First-principles data

## AlBN2 in R3m, +1.5% shear strain between [1-100] and [0001]
DD-r2SCANH results
computed E_gap: 4.91 eV

## TiSiC2 in P-4m2, uniaxial [001] strain of -1%
HSE06 results
computed E_gap: 1.11 eV

## In3Al2As3P2 in R3m
HSE06 results
computed E_gap: 1.30 eV

## Y2SiSe in I41/amd
WC results
computed E_gap: 0.00 eV

## Ti5Mo3 in P4/mmm
PBEsol results
computed E_gap: 0.00 eV
experiment: Ti0.625Mo0.375 (alloy, bcc, Im-3m): band gap 0 eV (a metal, no gap)

## Ba3Lu4O9 in R3, under biaxial strain of -2.4% in the (10-10) plane
HSE06 results
computed E_gap: 5.09 eV
experiment: unstrained Ba3Lu4O9 (R3): band gap 5.64 eV (powder, diffuse reflectance)

## CaLaS2 in P4/mmm
LDA+SOC results
computed E_gap: 0.00 eV

## Al3BP4 in Amm2
HSE06 results
computed E_gap: 1.63 eV

## Zn2SnSiN4 in I-4
HSE06 results
computed E_gap: 2.78 eV

## chalcopyrite magnesium silicon phosphide
HSE12 results
computed E_gap: 2.22 eV
experiment: band gap 2.03 eV (chalcopyrite, 298 K, pseudodirect, E perpendicular to c, photoconductivity)

## YScCu2O2Te2 in P4mm, lattice fixed to that of YScCu2O2Se2
HSEsol results
computed E_gap: 1.57 eV

## In3Ga5P2As6 in R3m, ε_biax = +1.6% in the (0001) plane, all other strains zero
GW (G0W0@r2SCAN) results
computed E_gap: 0.66 eV

## MgCu2GeSe3Te in Cm, lattice fixed to that of MgCu2SiSe3Te
HSEsol+SOC results
computed E_gap: 1.15 eV

## calcium fluoride in Fm-3m, uniaxial [110] strain of +0.75%
CAM-B3LYP results
computed E_gap: 12.58 eV
experiment: unstrained CaF2 (Fm-3m): band gap 12.0 eV

## Sc2ZrZnCu2Al3 in Amm2
HSE06 results
computed E_gap: 0.00 eV

## CaAlF6 in Fm-3m, uniaxial [111] strain of +1.5%
WC results
computed E_gap: 0.00 eV

## lithium platinate in C2/m
HSE06 results
computed E_gap: 3.74 eV
experiment: band gap 2.3 eV (UV-visible reflectance)

## CaLaLiS3 in C2/m
GAM results
computed E_gap: 1.98 eV

## TaNiCu2 in P4mm
PBEsol results
computed E_gap: 0.00 eV

## Ti2Zr2N in P4/mmm
HSE06 results
computed E_gap: 0.00 eV

## V2Pd8NiRu in C2/m, +1.6% uniaxial strain along [010]
HSE06 results
computed E_gap: 0.00 eV

## InAl3Sb2As2 in R3m
r2SCAN results
computed E_gap: 0.66 eV

## Al4S4TeSe in Cm, ε_biax = -4.5% in the (100) plane, all other strains zero
HSEsol results
computed E_gap: 0.96 eV

## pyrite-type PtSb2 in Pa-3
HISS results
remark: doubtful
computed E_gap: 0.28 eV
experiment: band gap 0.11 eV (single crystal, thermal gap, from intrinsic region 120-300 K, resistivity vs temperature)